Simulation summary

- Zr$_{2}$TiNbN$_{4}$ (zirconium titanium niobium nitride) (P4mm): MS-PBEl DOS within ~0.4 eV of E$_{F}$ 0.367 states/eV per atom
- Ca-Zn compound Ca$_{3}$Zn$_{11}$ (Immm): HSE06 DOS within ~0.4 eV of E$_{F}$ 0.322 states/eV per atom
- La$_{4}$GeTe$_{3}$ (Cmmm), arsenic replacing germanium ($\mathrm{As_{Ge}}$), substitution level 1/4: r²SCAN DOS within ~0.4 eV of E$_{F}$ 0.471 states/eV per atom
- BaPt$_{2}$As$_{2}$ (barium platinum arsenide) (I4/mmm), neutral platinum on the arsenic site ($\mathrm{Pt_{As}}$) (6-fold site), 30-atom supercell: r²SCAN DOS within ~0.4 eV of E$_{F}$ 0.364 states/eV per atom
- Pd-Cu-Al compound Pd$_{2}$CuAl$_{4}$ (P4/mmm), indium replacing aluminum ($\mathrm{In_{Al}}$), substitution level 1/16: r²SCAN DOS within ~0.4 eV of E$_{F}$ 0.288 states/eV per atom
- Ba$_{3}$Fe$_{2}$SnO$_{9}$ (barium iron tin oxide) (P4/mmm), neutral vacancy on the oxygen sublattice ($\mathrm{V_{O}}$) (site 4 of 4), 30-atom supercell: r2SCAN-L DOS within ~0.4 eV of E$_{F}$ 0.146 states/eV per atom, spin polarization around the Fermi energy -43.29 %, cell spin magnetic moment 17.17 μ_B, largest local magnetic moment (spin contribution) 3.639 μ_B
- Pt-Al compound Pt$_{3}$Al (P4/mbm), calcium replacing platinum ($\mathrm{Ca_{Pt}}$) (site 3 of 3), substitution level 1/24: PBEsol (remark: doubtful: a label or description may not fit the structure that was computed) DOS within ~0.4 eV of E$_{F}$ 0.465 states/eV per atom
- Pd-Cu-Zn compound Pd$_{9}$CuZn$_{2}$ (P4/mmm), aluminum replacing zinc ($\mathrm{Al_{Zn}}$), substitution level 1/8: optB88-vdW DOS within ~0.4 eV of E$_{F}$ 0.835 states/eV per atom
- Au-Ag-In compound Au$_{6}$AgIn$_{3}$ (P2$_{1}$/m): TM DOS within ~0.4 eV of E$_{F}$ 0.301 states/eV per atom
- Sr$_{3}$Cu$_{2}$Fe$_{2}$As$_{4}$ (strontium copper iron arsenide) (P$\bar{3}$m1), neutral arsenic on the iron site ($\mathrm{As_{Fe}}$), 33-atom supercell: r²SCAN DOS within ~0.4 eV of E$_{F}$ 0.303 states/eV per atom, spin polarization around the Fermi energy -21.08 %, cell spin magnetic moment 16.27 μ_B, largest local magnetic moment (spin contribution) 3.190 μ_B
- Mg3Y3Ir2Zn (P31m): PBEsol DOS within ~0.4 eV of E$_{F}$ 0.641 states/eV per atom
- Ge$_{2}$TeSe$_{4}$S$_{2}$ (Cm): rev-vdW-DF2 DOS within ~0.4 eV of E$_{F}$ 0.230 states/eV per atom, enthalpy of mixing ΔH$_{mix}$ from the C2/m end members Ge$_{2}$TeSe$_{6}$ and Ge$_{2}$TeS$_{6}$ 14.16 meV/atom
- Sc$_{5}$GeSe$_{5}$ (P$\bar{1}$), neutral germanium on the scandium site ($\mathrm{Ge_{Sc}}$) (site 3 of 3), 33-atom supercell: HSE06 DOS within ~0.4 eV of E$_{F}$ 0.169 states/eV per atom
- Si2CGe (Pmm2), neutral Ge vacancy (site 3 of 3), 48-atom cell: r2SCAN+SOC DOS within ~0.4 eV of E$_{F}$ 0.113 states/eV per atom
- Ti-Al compound Ti$_{4}$Al$_{3}$ (Cmmm), neutral vacancy on the titanium sublattice ($\mathrm{V_{Ti}}$) (15-fold site), 28-atom supercell: HSE06 DOS within ~0.4 eV of E$_{F}$ 0.526 states/eV per atom
- D019 Ti3Sn (P63/mmc), Nb substituting for Sn, 1 in 6: r2SCAN+SOC DOS within ~0.4 eV of E$_{F}$ 1.109 states/eV per atom
- TaRuSi (tantalum ruthenium silicide) (Pnma), neutral ruthenium on the tantalum site ($\mathrm{Ru_{Ta}}$), 24-atom supercell: r²SCAN DOS within ~0.4 eV of E$_{F}$ 0.506 states/eV per atom
- hexagonal Mn$_{3}$Ge (P6$_{3}$/mmc): PBEsol DOS within ~0.4 eV of E$_{F}$ 1.227 states/eV per atom, spin polarization around the Fermi energy 40.04 %, largest local magnetic moment (spin contribution) 1.459 μ_B; vs experiment: ordered moment 2.2 μB (hexagonal, breathing kagome, for Mn, 10 K, polarized neutron diffraction)
- Ce$_{3}$TiSb$_{5}$ (cerium titanium antimonide) (P6$_{3}$/mcm), indium replacing antimony ($\mathrm{In_{Sb}}$) (8-fold site), substitution level 1/20: PBEsol DOS within ~0.4 eV of E$_{F}$ 2.710 states/eV per atom, spin polarization around the Fermi energy 46.11 %, cell spin magnetic moment 7.489 μ_B, largest local magnetic moment (spin contribution) 0.592 μ_B
- Ta$_{3}$Nb$_{4}$C$_{7}$ (tantalum niobium carbide) (R$\bar{3}$m): optPBE-vdW DOS within ~0.4 eV of E$_{F}$ 0.346 states/eV per atom
- La-Pt-Al compound La$_{2}$PtAl$_{3}$ (R$\bar{3}$m), neutral nitrogen interstitial ($\mathrm{N_{i}}$), 24-atom supercell: LDA DOS within ~0.4 eV of E$_{F}$ 0.573 states/eV per atom
- Cr-Ru-Be compound CrRu$_{2}$Be (Fm$\bar{3}$m): r²SCAN DOS within ~0.4 eV of E$_{F}$ 0.557 states/eV per atom
- Ni$_{8}$SnAs$_{2}$ (nickel tin arsenide) (P$\bar{1}$): r2SCAN+rVV10 DOS within ~0.4 eV of E$_{F}$ 0.696 states/eV per atom
- CaBSi (P$\bar{6}$m2): MN12-SX DOS within ~0.4 eV of E$_{F}$ 0.264 states/eV per atom